Computed values

vdW-DF-cx predicts that the europium iridium germanide EuIrGe3 (I4mm, #107) has a spin moment of Eu of 6.67 μB. RPA gives C15 ScAl2 (structure from r2SCAN relaxation) a formation energy of -0.50 eV/atom. Measurements on it find a formation enthalpy of -141.6 kJ/mol (reaction calorimetry). LDA predicts that zinc blende cuprous chloride (F-43m, #216) has a highest phonon at Γ with LO-TO splitting of 217 cm⁻¹ and a LO phonon at Γ of 217 cm⁻¹. As measured, it has a zone-centre LO phonon of 210 cm⁻¹ (from spacing of broad-band emission structure, low temperature, luminescence phonon structure). HSE06 predicts that Zn2GeO4 (R-3) has a calculated band gap of 4.03 eV. In the lab, Zn2GeO4 (R-3) shows a band gap of 4.68 eV. r2SCAN+D3 gives 1T-platinum(IV) sulfide (P-3m1, #164) a volume of 18.5 Å³/atom. Experimentally, PtS2 (P-3m1) has a volume of 18.26 Å³/atom (diffraction). PBE+D3 predicts that m-hafnia has a calculated band gap of 4.04 eV. Measurements on it find a band gap of 5.9 eV. rVV10 predicts that the cobalt iron silicide Co2FeSi (Fm-3m, #225) has a formation energy of -0.29 eV/atom. Experimentally, it has a formation enthalpy of -154 kJ/mol (powder, 298 K, high-temperature direct synthesis calorimetry). r2SCAN gives beryllium aluminum oxide (BeAl2O4) (Pnma, #62) a lattice constant a of 9.403 Å, a lattice constant b of 5.473 Å and a lattice constant c of 4.422 Å. Experiment gives it a = 9.415 Å (X-ray diffraction, on the paper's own axes). revPBE gives vanadium (V) (Im-3m, #229) a volume of 13.7 Å³/atom. In the lab, it shows a volume of 13.94 Å³/atom (diffraction). OFR2 predicts that ZrSeS (P3m1, #156) has a formation energy of -1.58 eV/atom. HSE06 predicts that rhombohedral B4C (R-3m) (remark: of the electrons alone, at long wavelengths) has a refractive index of 2.69 and a birefringence of 0.253. In experiments on it, the refractive index is 3.19 (at 18500 nm). PBE+D3 predicts that Bi2Ge3O9 (P6_3/m, #176) has a formation energy of -1.54 eV/atom. vdW-DF-cx gives 2H-gallium(II) sulfide a formation energy of -0.67 eV/atom. In experiments on GaS (P63/mmc), the formation enthalpy is -210 kJ/mol (298 K, thermochemical tables). RPBE predicts that the lithium copper titanium sulfide LiCu3TiS4 (P-43m, #215) has a lattice constant a of 5.595 Å. In experiments on it, a = 5.506 Å (single crystal, 293 K, single-crystal X-ray diffraction). HSE06 gives intermetallic Sc2Co (I4/mcm, #140) a spin moment of Sc of 0.45 μB and a spin moment of Co of 1.70 μB. r2SCAN0 gives iron(II) sulfate (FeSO4) (Pnma, #62) a calculated least direct gap of 5.38 eV. HSE06 predicts that Heusler Rh2MnSn (Fm-3m, #225) has a volume of 15.3 Å³/atom. Measurements on Rh2MnSn (Fm-3m) find a volume of 15.20 Å³/atom (diffraction). r2SCAN+rVV10 gives LiBaB9O15 (R-3c) a cohesive energy of 6.70 eV per atom. r2SCANh gives KTP-type thallium titanyl phosphate a formation energy of -2.60 eV/atom. rVV10 gives wurtzite aluminum nitride a volume of 10.7 Å³/atom. As measured, AlN (P63mc) has a volume of 10.43 Å³/atom (diffraction). PBEsol gives NaFeO2 (Pna21) (remark: in its own antiferromagnetic order) a magnetic moment of 0.00 μB/atom. In the lab, NaFeO2 (R-3m) shows a saturation moment per atom of 1.25 μB (in a saturating field, pulsed-field magnetization to 25 T). PBE+D3 predicts that barium pentatitanate (BaTi5O11) (P2_1/c, #14) has a lattice constant a of 7.551 Å, a lattice constant b of 14.088 Å, a lattice constant c of 9.937 Å and a cell angle β of 130.28 degrees. vdW-DF2 predicts that cubic perovskite cesium calcium chloride has a lattice constant a of 5.480 Å. When it is measured, a = 5.396 Å (perovskite). HSE06 gives copper diphosphide (CuP2) (P2_1/c, #14) a calculated band gap of 1.53 eV. When it is measured, the band gap is 1.51 eV (optical absorption edge at room temperature). HSE06 predicts that perovskite potassium magnesium trifluoride (Pm-3m, #221) has an electronic permittivity of 1.98. As measured, KMgF3 (Pm-3m) has an electronic permittivity of 1.85 (single crystal, infrared reflectivity at room temperature). BEEF-vdW gives chalcopyrite silver indium telluride a volume of 36.2 Å³/atom. Measurements on AgInTe2 (I-42d) find a volume of 33.02 Å³/atom (diffraction). r2SCAN+rVV10 predicts that C12A7 (Ca12Al14O33) (I-4, #82) has a cohesive energy of 6.26 eV per atom. LAK gives mercury(I) fluoride (HgF) (I4/mmm, #139) a volume of 19.3 Å³/atom. Experimentally, it has a volume of 18.25 Å³/atom (diffraction). BLYP predicts that sodium bromate (NaBrO3) (P2_13, #198) has a calculated band gap of 4.37 eV. In experiments on it, the optical gap is 4.85 eV (single crystal, fundamental absorption, indirect transitions, optical absorption). r2SCAN0 gives ZrGeO4 (I41/a) a calculated band gap of 7.12 eV. HSE06 gives intermetallic YAu3 (Pmmn, #59) a lattice constant a of 5.023 Å, a lattice constant b of 6.148 Å and a lattice constant c of 5.135 Å. r2SCAN+D3 gives ZrGeTe4 (Cmc21) a lattice constant a of 4.004 Å, a lattice constant b of 16.181 Å and a lattice constant c of 11.063 Å. When it is measured, a = 3.979, b = 15.93, c = 10.996 Å (150 K, diffraction, on the paper's own axes).